Simulation summary

KCs3BrICl2 (P4/mmm), +1.5% shear strain between [001] and [100] | HSE06@PBE | calculated energy band gap 5.1 eV
NiMn (P4/mmm), on the lattice of IrMn | DFT (PBE) | mean NN distance 2.623 Å | average distance from the Ni site to its 12 nearest neighbors 2.635 Å
HfNb2TiO8 (Pm) | LAK | near-Fermi-level density of states (DOS, window half-width ≈ 0.4 eV) 0.432 states/eV per atom
Pb3Hg2Te5 (C2/m), +2.4% biaxial strain in the (100) plane | DFT (PBEsol) | lattice parameter along the a axis 14.22 Å | unit-cell edge length b 4.563 Å | unit-cell parameter c 11.07 Å | mass density 8.843 g/cm^3 | mean NN distance 3.103 Å | min. Pb–1NN distance 3.158 Å
MgZnO2 (P4/mmm) | DFT-LDA (remark: doubtful: it includes the strain energy of another functional's geometry) | E − E(C2/m ordering) -5.139 meV atom⁻¹
ZnCu2SnO4 (P4mm), at 1.5 GPa | DFT-LDA | calculated energy band gap 0.0 eV
BiCl3 (bismuth trichloride), 2D form, +1.6% uniaxial strain in its plane, at right angles to a shortest lattice vector | HSE06 hybrid DFT | calculated lowest direct bandgap 4.279 eV
Al2NP (P3m1) | PBE+D3(BJ) | average volume per atom 13 Å^3/atom
Ti3AlN4 (C2/m) | MACE-MPA-0 (machine-learned potential) | ΔHf -1.6 eV atom⁻¹
ZnTe (zinc telluride) | PET-OMAD-S (machine-learned potential) | average volume per atom 28 Å^3/atom [experimental value: volume = 28.22 Å³/atom (diffraction)]
Ag3Cu3In2 (Pm) | PET-OMAD-S (machine-learned potential) | ΔHf 0.0 eV atom⁻¹
LiBiSeTe (Pmn21), +3% uniaxial strain along [001] | PBE0@PBE | calculated lowest direct bandgap 2.113 eV